Calculated properties

rock-salt HfN (space group Fm-3m) by PBEsol → density of states within about 0.2 eV of the Fermi energy 0.299 states/eV per atom, mean magnitude of the group velocity on the Fermi surface 11.08 10⁵ m/s, shear modulus (VRH average) 168.8 GPa, E_VRH 425.2 GPa, elastic stiffness constant C11 652.7 GPa, elastic stiffness constant C12 115.1 GPa; vs experiment: shear modulus = 202 GPa (cubic), Young's modulus = 464 GPa (NaCl type), C11 = 679 GPa (295 K, neutron scattering), C12 = 119 GPa (rock salt)
Pb6SeTe5 (space group P-3m1) by r2SCAN (remark: doubtful) → directional harmonic mean hole mass ⟨1/mh*⟩⁻¹ 0.136 mₑ
Ag, under 1.5 GPa pressure by PBEsol → volume per atom 16.4 Å^3/atom; vs experiment: Ag (Fm-3m) at ambient pressure: volume = 17.05 Å³/atom (293 K, diffraction)
titanium chromium tantalum carbide (TiCr2Ta3C6) (space group P3) by SevenNet-0 (machine-learned potential) (remark: without LO-TO splitting) → highest Γ-point phonon frequency 697 cm^-1